First-principles data

* Mg3S2Se (P63mc), at 2 GPa: r²SCAN lattice constant a 4.043 Å, lattice constant c 19.46 Å, density 2.604 g/cm³, mean distance to the nearest neighbour 2.441 Å, mean distance from the Mg site to its 4 nearest neighbours 2.463 Å
* tetragonal Mo5Si3, at p = 4 GPa: r²SCAN lattice constant a 9.607 Å, lattice constant c 4.868 Å, density 8.338 g/cm³, mean distance to the nearest neighbour 2.495 Å; vs measured: Mo5Si3 (D8m, I4/mcm) at ambient pressure: a = 9.643, c = 4.91 Å; Mo5Si3 (tetragonal, I4/mcm) at ambient pressure: density = 8.24 g/cm³
* C9H8ClNO3 (P-1), at p = 6 GPa: HSE06+D3 lattice constant a 6.125 Å, lattice constant b 6.881 Å, lattice constant c 10.30 Å, density 1.920 g/cm³, mean distance to the nearest neighbour 1.161 Å, shortest distance from N to its first shell of neighbours 1.267 Å; vs measured: C9H8ClNO3 (P-1): a = 6.796, b = 7.386, c = 10.817 Å (single crystal, 120 K, single-crystal X-ray diffraction, on the paper's own axes)
* Mn2Fe2PdNi3 (C2/m): GGA-PBEsol lattice constant a 8.809 Å, lattice constant b 5.061 Å, lattice constant c 5.056 Å, density 9.060 g/cm³, mean distance to the nearest neighbour 2.528 Å, β of the conventional cell 124.9 °